DFT results

compound; symmetry; functional; remark; V/N [Å3/atom]; expt.
K2NaI3; Immm; HSE06 hybrid DFT; -; 41.7; -
Zr6C2N3O; C2/m; HISS; -; 12.2; -
V6Cr3MoAl2; I4mm; SevenNet-l3i5 (machine-learned potential); -; 13.5; -
TiSi2C3; P3m1; r²SCAN+rVV10; -; 11.2; -
Pd3CoPtNi7; Pmm2; PET-OMat-S (machine-learned potential); -; 12.5; -
FeB-type hafnium monosilicide; -; SevenNet-l3i5 (machine-learned potential); -; 17.2; volume 16.97 Å³/atom (diffraction)
TiNb2Ga3; P2/m; MACE-MPA-0 (machine-learned potential); -; 16.2; -
LaZn3Si; Fmm2; r²SCAN+SOC; -; 18.7; -
K2CuNbS4; Fddd; r2SCAN meta-GGA; -; 26.5; volume 26.50 Å³/atom (diffraction)
NiPt2Ag5; Cmmm; DFT-LDA; -; 15.0; -
Ag2Al; C2/m; DFT (PBEsol); -; 16.2; -
Sr2ZrMnO6; Fm-3m; r2SCAN meta-GGA; not the ground state; 12.4; -